Computed values

With PET-OMAD-S (machine-learned potential), we obtain for hexagonal cadmium telluride a V/N of 34.3 A^3/atom. Experiment gives CdTe (F-43m) a volume of 34.01 Å³/atom (diffraction).
Calculations on Ba2FeNbO6 in Fm-3m with DFT-PBEsol (remark: without LO-TO splitting) yield a highest-frequency Γ mode without LO–TO splitting of 744 cm^-1.
Calculations on VCd2Ge in P4/mmm with DFT-PBEsol yield a total magnetic moment per atom of 0.48 Bohr magnetons per atom.
With DFT-PBE, we obtain for Sr2MnCoO6 in P4/mmm (+1.8% shear strain between [100] and [001]) a total magnetic moment per atom of 0.54 Bohr magnetons per atom.
Calculations on Ge3Sn in P2_1/m (under biaxial strain of +0.8% in the (001) plane) with GFN1-xTB (tight binding) yield a V/N of 26.3 A^3/atom.
Calculations on Ta2W3CN4 in I4/mmm with PET-MAD-S 1.6 (machine-learned potential) yield a V/N of 10.7 A^3/atom.
With PW91, we obtain for a nanosheet of germanium selenide (biaxial in-plane strain ε = -1%) a calculated minimum direct band gap of 1.234 eV.
With DFT-PBEsol, we obtain for LiTaF3 in P6_3/mmc a lowest ω_opt(Γ) (< 0 if imaginary) of -123.9 cm^-1.
Calculations on Cd4SSeTe2 in Pm (at 0.5 GPa) with HSE06@PBE yield a calculated band gap E_g of 1.03 eV.
Calculations on TaCuAl in Amm2 (at 6 GPa) with AM05 yield an electronic density of states near the Fermi level (within about 0.4 eV) of 0.561 states/eV per atom.
With DFT-PBE, we obtain for LaNi2Si3 in P6/mmm (under biaxial strain of +2.4% in the (0001) plane) an electronic density of states near the Fermi level (within about 0.2 eV) of 0.477 states/eV per atom.
Calculations on Ni2PAs in P-6m2 (under biaxial strain of +2% in the (0001) plane) with DFT-PBEsol yield a unit-cell parameter a of 3.567 Å, a c-axis lattice parameter of 4.828 Å, a crystal density of 6.971 g cm⁻³, a ⟨d_NN⟩ of 2.367 Å, a minimum distance from Ni to its nearest neighbors of 2.346 Å and a maximum first-shell Ni–neighbour separation r_max of 2.482 Å.